DFT results

hybrid DFT (HSE06) predicts that cubic Li2HgSe [Fm-3m] has a V/N of 19.3 Å^3/atom.
MS-B86bl predicts that Sr3AsClBr2 [P4/mmm] has a V/N of 35.7 Å^3/atom.
LAK predicts that orthorhombic GaAl2P2Sb [Imm2] has a V/N of 23.8 Å^3/atom.
DFT-PBEsol gives trigonal In3Al3NP5 [P3m1] (+0.5% [1-100] uniaxial strain) a V/N of 21.2 Å^3/atom.
PET-OMAD-S (machine-learned potential) predicts that orthorhombic SiSeS [I212121] has a V/N of 23.6 Å^3/atom.
hybrid DFT (HSE06) gives Co2Ni3Ag [P4/mmm] (-0.75% biaxial strain in the (001) plane) a V/N of 12.7 Å^3/atom.
MS2 predicts that LiNbS3 [R3c] has a V/N of 19.3 Å^3/atom.
DFT-PBEsol gives rhombohedral ordered In0.5Al0.5P0.125As0.875 [R3m] a V/N of 25.1 Å^3/atom.
PET-OMAD-S (machine-learned potential) predicts that TaNb3P4 [Cm] has a V/N of 15.5 Å^3/atom.
vdW-DF-cx gives monoclinic Ta2CrMn2Co [C2/m] a V/N of 12.8 Å^3/atom.
MACE-MPA-0 (machine-learned potential) predicts that tetragonal MgFeNi2C [P4/mmm] (-1% [100] uniaxial strain) has a V/N of 11.1 Å^3/atom.
vdW-DF3-opt2 predicts that monoclinic NaSe2F2 [C2/m] has a V/N of 18.3 Å^3/atom.
optB88-vdW predicts that cubic MgRhPdGa [F-43m] has a V/N of 14.9 Å^3/atom.
hybrid DFT (HSE06) gives rhombohedral ordered In0.6Al0.4As [R3m] (external pressure of 2 GPa) a V/N of 25.4 Å^3/atom.
Experimentally, RbIO3 (Pm-3m) has a volume of 18.47 Å³/atom (diffraction). SevenNet-0+D3(BJ) (machine-learned potential) gives rhombohedral RbIO3 [R3m] a V/N of 18.8 Å^3/atom.
DFT-PBEsol gives CsZnAs [C2/m] (at 2 GPa) a V/N of 29.0 Å^3/atom.